## Ga7AlN8 in Cm, -1% uniaxial strain along [010]
DFT (LDA) results
hole mass (harmonic mean over directions): 0.455 m_e

## Li2BiNbO6 in R-3
HSE06@PBE results
theoretical band gap: 3.18 eV

## Pt4GeSi in C2/m
DFT-PBEsol results
volume: 15.9 Å³/atom

## RbKRhF6 in F-43m, +1.5% strain along [001], no Poisson relaxation
DFT-PBEsol results
theoretical band gap: 0.00 eV

## Re3Fe3Pt2 in Amm2, -4.5% strain along [001], no Poisson relaxation
DFT-PBEsol results
density of states within about 0.2 eV of the Fermi level: 0.796 states/eV per atom
spin polarisation near the Fermi level: 39.64 %
largest spin moment on one atom: 1.683 μB
energy relative to the unstrained cell: 48.21 meV/atom
uniaxial stress, positive in tension: -27.34 GPa

## TaVCSi in R3m
DFT (LDA) results
density of states within about 0.2 eV of the Fermi level: 0.873 states/eV per atom

## GeSi9 in R3m, +3% (0001) biaxial strain
SevenNet-0 (machine-learned potential) results
energy relative to the unstrained cell: 19.00 meV/atom
mean in-plane stress, positive in tension: 4.692 GPa

## CdZnIn4O8 in F-43m, +1.5% uniaxial strain along [001], other dimensions held
DFT-PBE results
electron effective mass: 0.15 m_e

## PdFe in R-3m
DFT-r2SCAN results
remark: not the ground state
density of states within about 0.4 eV of the Fermi level: 0.802 states/eV per atom
largest spin moment on one atom: 3.011 μB
lab value: PdFe (P4/mmm): ordered moment 3.01 μB (powder, for Fe, neutron diffraction at room temperature)

## Mn2RuPtSb2 in Pmn2_1
DFT-PBEsol results
theoretical band gap: 0.00 eV

## SrPbTi2O6 in Fm-3m, uniaxially strained by -1.5% along [111]
DFT-PBE results
remark: doubtful
hole mass (harmonic mean over directions): 1.433 m_e

## Cr2OSeBr2 in Pmm2, keeping the Cr2OSBr2 lattice
rev-vdW-DF2 results
largest spin moment on one atom: 3.031 μB

## Ge2Al2Te5 in P-3m1, -2.4% (0001) biaxial strain
DFT (LDA) results
remark: doubtful
density of states within about 0.2 eV of the Fermi level: 0.183 states/eV per atom

## NbWSSe3 in P3m1, +3% (0001) biaxial strain
DFT-r2SCAN results
density of states within about 0.2 eV of the Fermi level: 0.500 states/eV per atom

## ZnO
DFT-PBEsol results
lowest optical phonon at the zone centre (negative if imaginary): 88.49 cm⁻¹

## W2CSi in R-3m
DFT-PBE results
density of states within about 0.2 eV of the Fermi level: 0.656 states/eV per atom
mean Fermi velocity: 4.966 10⁵ m/s

## Sc2GaAlO6 in R3
MACE-MPA-0 (machine-learned potential) results
shear modulus (Hill average): 84.42 GPa
Young's modulus (Hill average): 220.1 GPa
elastic constant C11: 322.0 GPa
elastic constant C12: 149.7 GPa
elastic constant C13: 110.4 GPa
elastic constant C33: 300.7 GPa

## Cd2SSe in P3m1
DFT-PBE results
lattice constant a: 4.279 Å
lattice constant c: 6.987 Å
density: 5.035 g/cm³
mean distance to the nearest neighbour: 2.593 Å

## Sc2Se2Te, isolated sheet
GLLB-SC results
electron effective mass: 0.55 m_e

## PbCdTe2 in P-6m2
MACE-MPA-0 (machine-learned potential) results
remark: doubtful: it includes the strain energy of another functional's geometry
formation energy: -0.26 eV/atom

## β-Y2Si2O7
DFT-PBE results
formation energy: -3.26 eV/atom

## Mg2HfZrO6 in Fm-3m
DFT-PBE results
electron effective mass: 0.25 m_e

## NiSbSe4 in P2/m
revPBE results
volume: 23.2 Å³/atom

## ScAlN2 in P-6m2
DFT-PBEsol results
density: 3.566 g/cm³
mean distance to the nearest neighbour: 2.032 Å
lattice constant a: 3.520 Å
lattice constant c: 4.337 Å
mean distance from the Sc site to its 5 nearest neighbours: 2.087 Å

## Cu4S2SeTe in P3m1
PET-MAD-S 1.6 (machine-learned potential) results
remark: without LO-TO splitting
highest zone-center phonon: 334 cm-1

## TaNb3S8 in P2/m, +0.75% biaxial strain in the (001) plane
GFN1-xTB (tight binding) results
remark: doubtful: this method may have relaxed the cell to another structure than the given one
density of states within about 0.4 eV of the Fermi level: 1.165 states/eV per atom
energy relative to the unstrained cell: 1.037 meV/atom
mean in-plane stress, positive in tension: 1.179 GPa

## MgHfSi2O7 in C2, ε_biax = +2.4% in the (010) plane, all other strains zero
HSE06@PBE results
theoretical band gap: 6.45 eV

## RhCo in R-3m, under 3 GPa pressure
DFT-PBE results
magnetic moment: 1.06 μB/atom

## Fe3Co2Ni2 in Cm, +3% (010) biaxial strain
DFT-PBEsol results
volume: 11.3 Å³/atom

## HfN in P6_3mc
DFT (LDA) results
transverse speed of sound in a polycrystal: 1.827 km/s
elastic Debye temperature: 255.7 K
lab value: HfN (B1, Fm-3m): Debye temperature 421 K (calorimetric, computed per mole of metal atoms, not per mole of all atoms, low-temperature specific heat)

## LiCaGa in P-6m2, -0.8% (0001) biaxial strain
DFT (LDA) results
density of states within about 0.2 eV of the Fermi level: 0.859 states/eV per atom

## Al3P2As in P3m1
SevenNet-l3i5+D3(BJ) (machine-learned potential) results
volume: 21.0 Å³/atom